- In2Bi (P63/mmc, #194): PET-OMAD-S (machine-learned potential) volume 27.9 Å³/atom
- FeSb (Cmcm), -2.4% biaxial strain in the (001) plane: DFT-r2SCAN density of states within about 0.4 eV of the Fermi level 0.675 states/eV per atom, largest spin moment on one atom 2.029 μB
- K2PbSnICl5 (Pmmm, #47): PET-MAD-S 1.6+D3(BJ) (machine-learned potential) (remark: without LO-TO splitting) top optical phonon 266 cm-1
- palladium monosilicide (Pm-3m, #221): PW91 energy of formation -0.24 eV/atom; vs lab value: PdSi (Pnma): formation enthalpy = -57.8 kJ/mol
- ordered NaCl0.75Br0.25 (I4/mmm, #139), (100) in-plane biaxial strain of -0.75%: DFT-PBE (remark: without LO-TO splitting) top optical phonon 193 cm-1
- Te2P2O9 (Cc, #9), [100] axis strained uniaxially by +1%: DFT-PBEsol hole mass (harmonic mean over directions) 2.428 m_e, energy relative to the unstrained cell 0.410 meV/atom, uniaxial stress, positive in tension 1.135 GPa
- bcc titanium: DFT-r2SCAN volume 17.2 Å³/atom; vs lab value: volume = 17.68 Å³/atom (298 K, diffraction)
- ordered AlP0.875As0.125 (Cm, #8): DFT-PBE longitudinal speed of sound in a polycrystal 7.565 km/s, transverse speed of sound in a polycrystal 4.311 km/s, elastic Debye temperature 515.6 K